Calculated properties

Q: What does PBEsol, on the structure from HSE06, of the electrons alone, at long wavelengths give for Cs$_2$O$_2$ (cesium peroxide) in Immm?
A: The n (PBEsol) is 1.791 and the birefringence at the GGA-PBEsol level is 0.009.

Q: What does r2SCAN+rVV10 give for Rb$_4$(N$_3$)$_3$I in P4/mbm?
A: The formation energy per atom is -0.46 eV/atom.

Task: estimate the r²SCAN result for LiAlW$_2$O$_8$ in P-4m2.
Answer: average volume per atom 12.6 Å³/atom

Q: What does r2SCAN+rVV10 give for NaMo3S3 in Imma?
A: The mass density is 4.67 g/cm³, the energy of cohesion is 4.87 eV/atom and the density of states at the Fermi level is 0.029 per eV per atom.

Q: What does rev-vdW-DF2 give for PbNbS$_2$ in P6$_3$/mmc?
A: The average volume per atom is 22.0 Å³/atom.

Q: What does r²SCAN give for BiSbF$_6$ in Pm?
A: The mass density is 5.99 g/cm³, the decomposition energy (negative if stable) is 27 meV atom⁻¹ and the energy of cohesion is 3.78 eV/atom.

Task: estimate the r²SCAN result for Hg3Ge3Si5O17 in P1.
Answer: formation energy per atom -2.17 eV/atom

Q: What does r²SCAN give for NaBiCl$_4$ (sodium tetrachlorobismuthate) in I4$_1$/a?
A: The mass density is 3.98 g/cm³, the decomposition energy (negative if stable) is 58 meV atom⁻¹ and the energy of cohesion is 2.85 eV/atom.

Task: estimate the r2SCAN+rVV10 result for KSr$_2$NF$_2$ in P-3m1.
Answer: static dielectric constant 13.8

Q: What does r²SCAN give for SrRu4Sb12 in Im-3?
A: The formation energy per atom is -0.36 eV/atom.

Task: estimate the r²SCAN result for MoReAl$_2$Ge$_2$ in P4mm.
Answer: average volume per atom 14.6 Å³/atom

Task: estimate the r²SCAN result for Tb$_8$MgO$_8$Cl$_{10}$ in P-3m1 (remark: 4f moments left out).
Answer: total magnetic moment per atom 0.00 Bohr magnetons per atom

Q: What does an optimally tuned hybrid (PBE-based, with a spin-orbit correction) give for InSeI (indium selenoiodide) in Pnma?
A: The theoretical band gap indirectness (E$_{dir}$ − E$_g$) from the optimally tuned hybrid is 0.00 eV.

Task: estimate the r²SCAN result for InGa$_3$ in R-3m.
Answer: average volume per atom 20.6 Å³/atom

Task: estimate the HSE06 result for Ta$_2$O$_3$BrCl$_3$ in Cm.
Answer: theoretical electronic band gap 3.56 eV

Q: What does PBEsol, at 300 K with vibrations give for Yb$_2$Pb in P6$_3$/mmc?
A: The mean atomic volume at T = 300 K from the PBEsol functional with lattice vibrations is 28.59 Å³/atom.
As measured, Yb2Pb (Pnma) has a volume of 31.09 Å³/atom (diffraction).

Task: estimate the r2SCAN+rVV10 result for InGaS$_3$ in R3m.
Answer: formation energy per atom -0.78 eV/atom

Task: estimate the r²SCAN result for CoRhAl$_2$ in Fm-3m.
Answer: mass density 7.19 g/cm³, decomposition energy (negative if stable) 18 meV atom⁻¹, energy of cohesion 5.17 eV/atom and density of states at the Fermi level 0.24 per eV per atom

Q: What does r2SCAN+rVV10 give for BaCaCl8 in P-1?
A: The average volume per atom is 28.5 Å³/atom.

Q: What does r²SCAN give for RbIrS2 in R3m?
A: The average volume per atom is 21.2 Å³/atom.

Q: What does r2SCAN+U give for LiLa$_2$FeO$_6$ in R-3?
A: The effective mass of electrons is 2.51 m_0.

Q: What does HSE06 give for Ba$_2$PbZrO$_6$ in R32?
A: The theoretical electronic band gap is 2.73 eV.

Task: estimate the r²SCAN result for Ca$_2$ScAsO$_6$ in I4/m.
Answer: average volume per atom 11.2 Å³/atom

Q: What does r²SCAN give for LiIrBe2 in Fm-3m?
A: The formation energy per atom is -0.39 eV/atom.

Q: What does r²SCAN give for Ta$_3$NiH$_4$ in P4/mmm?
A: The total magnetic moment per atom is 0.00 Bohr magnetons per atom.

Q: What does r²SCAN give for KHgPb in P63/mmc?
A: The mass density is 7.69 g/cm³, the energy of cohesion is 1.58 eV/atom and the density of states at the Fermi level is 0.454 per eV per atom.

Q: What does r²SCAN give for CaPd$_3$ in Pm-3m?
A: The v$_F$ is 4.29 10⁵ m/s.

Task: estimate the r2SCAN+rVV10 result for Y$_2$ZnSe$_4$ spinel.
Answer: average volume per atom 26.5 Å³/atom

Task: estimate the r²SCAN result for Ag5Au3S4 in R-3m.
Answer: mass density 8.55 g/cm³, decomposition energy (negative if stable) -11 meV atom⁻¹ and energy of cohesion 3.18 eV/atom

Task: estimate the HSE06 result for RbKGe2Cl6 in P21/m.
Answer: theoretical electronic band gap 4.55 eV

Q: What does r2SCAN, at 300 K with vibrations give for Ti$_2$BC in P-3m1?
A: The vibrationally corrected r²SCAN volume at 300 K is 10.80 Å³/atom.

Task: estimate the rev-vdW-DF2 result for LiPaN$_2$ in R-3m.
Answer: mass density 9.11 g/cm³